Simulation summary

| Crystal | Space group | System | measured | Method | Remark | Computed band gap [eV] |
|---|---|---|---|---|---|---|
| lanthanum copper oxyselenide | P4/nmm | -1% biaxial strain in the (110) plane | unstrained LaCuOSe (ZrCuSiAs type, P4/nmm): band gap 2.8 eV | AM05 | - | 1.66 |
| YH<sub>2</sub>F | P4/mmm | - | - | PBEsol | - | 2.31 |
| Ba2ZrTiO6 | Fm-3m | - | Ba2ZrTiO6 (alloy, Pm-3m): band gap 3.3 eV (diffuse reflectance) | HSE06 | - | 3.90 |
| MgGeO2 | P4mm | at 3 GPa | - | GLLB-SC | - | 2.92 |
| HInO<sub>2</sub> | Pnnm | on the lattice of HGaO2 | unstrained HInO2 (phase not stated): band gap 3.7 eV | HSE06@PBE | - | 5.24 |
| ordered CdSe<sub>0.5</sub>Te<sub>0.5</sub> | P-4m2 | - | - | HSEsol | - | 1.26 |
| Cu<sub>2</sub>CdSnO<sub>4</sub> | P-3m1 | at 8 GPa | - | PBEsol | - | 0.00 |
| HgCd<sub>2</sub>S<sub>2</sub>Se | P3m1 | -1.6% biaxial strain in the (0001) plane | - | PBEsol | doubtful: the gap is so narrow that the bands may be crossed or inverted | 0.13 |
| BO2N | - | sheet, -0.5% uniaxial strain in its plane, at right angles to a shortest lattice vector | - | PBE0@PBE | - | 3.17 |
| InGaSc2N4 | P-42m | on the lattice of InGaAl2N4 | - | GW (G0W0@PBE) | - | 3.01 |
| ordered In<sub>0.5</sub>Al<sub>0.5</sub>P<sub>0.5</sub>Sb<sub>0.5</sub> | R3m | +2.4% biaxial strain in the (0001) plane, other dimensions held | - | PBEsol | - | 0.00 |
| ordered TiS<sub>1.75</sub>Se<sub>0.25</sub> | P3m1 | on the lattice of Sn4S7Se | - | LAK | - | 0.43 |